In3Al2P5 (Imm2) by HSEsol => theoretical electronic band gap 2.2 eV; vs experiment: In3Al2P5 (alloy, P63mc): band gap 2.23 eV (nanostructure, 300 K, photoluminescence)
Ta3NbAs3P (C2), (001) biaxial strain, ε = +0.8% by GGA-PBE => theoretical electronic band gap 0.0 eV